Simulation summary

We ran rVV10 on Sn2SSeTe2 (R3m, #160) and found that its D_calc is 5.756 g/cm³, its avg. NN distance rNN is 2.939 Å, its lattice constant a is 4.083 Å, its unit-cell edge length c is 36.18 Å and its average Sn-site bond length (first coordination sphere) is 2.927 Å. When PbMgCs2SeS3 (Cm, #8) is calculated with DFT (PBEsol) (remark: doubtful), the average electron effective mass is 0.44 mₑ. We ran DFT (LDA) on chalcopyrite magnesium silicon nitride and found that its theoretical band gap Eg is 3.37 eV. Experimentally, MgSiN2 (wurtzite-type superstructure, orthorhombic, Pna21) has a band gap of 5.6 eV (powder, X-ray absorption and emission spectroscopy). When NaCeS2 (R-3m) is calculated with SCAN0, the atomic volume is 24.6 A^3/atom. When AlIn4PAs4 (Imm2, #44) (ε_[100] = +1%, uniaxial) is calculated with DFT (r2SCAN), the theoretical lowest direct bandgap is 0.626 eV. When SnHfS4 (P-3m1, #164) (+1.5% (0001) biaxial strain, out-of-plane dimension fixed) is calculated with DFT (LDA), the energy difference ΔE with respect to the unstrained lattice is 4.809 meV atom⁻¹ and the average of the two in-plane principal stresses (tension taken as positive) is 2.481 GPa. We ran EV93 on ThNa2As2 (P-3m1, #164) and found that its theoretical lowest direct bandgap is 1.745 eV. When PtNiMo2Ti8 (I4/mmm, #139) (under biaxial strain of -1.5% in the (100) plane) is calculated with PET-OMAD-S (machine-learned potential), the lowest optical phonon frequency at Γ (imaginary shown as negative) is -40.35 cm^-1. We ran DFT (PBEsol) on SrSb3 (C2/m) and found that its theoretical band gap Eg is 0.00 eV. We ran DFT (r2SCAN) on SnIn2Al2O8 (C2/m, #12) (remark: doubtful) and found that its hole eff. mass (directional harmonic avg.) is 3.970 mₑ. We ran SCAN+rVV10 on Sc2Se3 (Immm) (+1% uniaxial strain along [010], other dimensions held) and found that its energy difference ΔE with respect to the unstrained lattice is 0.837 meV atom⁻¹ and its applied uniaxial stress (σ > 0 for tension) is 1.484 GPa. We ran hybrid DFT (HSE06) on BeSiBiSb (Cc, #9) and found that its theoretical band gap Eg is 0.82 eV. We ran DFT (r2SCAN) on Al2CaC2 (P-3m1, #164) (under 2 GPa pressure) and found that its theoretical band gap Eg is 1.12 eV. We ran rev-vdW-DF2 on Al6Pt4RhRu (I4/mmm, #139) and found that its density of states N(E) averaged over approximately EF ± 0.4 eV is 0.281 states/eV per atom. When NbLu2LiO6 (R3, #146) is calculated with DFT (PBEsol), the elastic constant C33 is 73.75 GPa, the elastic constant C44 is 52.28 GPa, the Voigt-Reuss-Hill Poisson ratio ν_VRH is 0.201, the longitudinal wave velocity of the polycrystalline aggregate is 4.447 km s⁻¹, the transverse sound velocity vt of the polycrystalline aggregate is 2.721 km s⁻¹ and the Debye characteristic temperature from elastic data is 385.9 K. We ran DFT (LDA) on NiPt2Ta (I-4m2, #119) and found that its density of states N(E) averaged over approximately EF ± 0.2 eV is 0.389 states/eV per atom and its average Fermi velocity is 4.777 10⁵ m/s. When HZnOF (Pnma, #62) is calculated with hybrid DFT (HSE06) (remark: without LO-TO splitting), the highest optical phonon frequency at Γ is 3741 cm^-1. We ran hybrid DFT (HSE06) on MgGe2 (R-3m, #166) and found that its theoretical band gap Eg is 0.00 eV. We ran MACE-MPA-0 (machine-learned potential) on Al3CoFe5Si3 (Imm2, #44) and found that its compression modulus is 250 GPa. We ran hybrid DFT (HSE06) on Pb3MgS3Se (R3m) and found that its D_calc is 6.839 g/cm³, its avg. NN distance rNN is 2.884 Å, its lattice constant a is 4.106 Å, its unit-cell edge length c is 40.95 Å and its Mg-site bond length averaged over the 6 nearest neighbours is 2.731 Å. When ZnLi4N2 (R-3m, #166) is calculated with DFT (r2SCAN), the hole eff. mass (directional harmonic avg.) is 1.199 mₑ. When Ag2B2TeS2Se (C2, #5) (under biaxial strain of +2.4% in the (001) plane) is calculated with PET-OMAD-S (machine-learned potential), the energy difference ΔE with respect to the unstrained lattice is 6.273 meV atom⁻¹ and the average of the two in-plane principal stresses (tension taken as positive) is 2.170 GPa. We ran optB86b-vdW on HfRuNiAl (F-43m) and found that its atomic volume is 14.6 A^3/atom. We ran MACE-MPA-0 (machine-learned potential) on In4CuP4Se (R3m, #160) and found that its compression modulus is 57 GPa.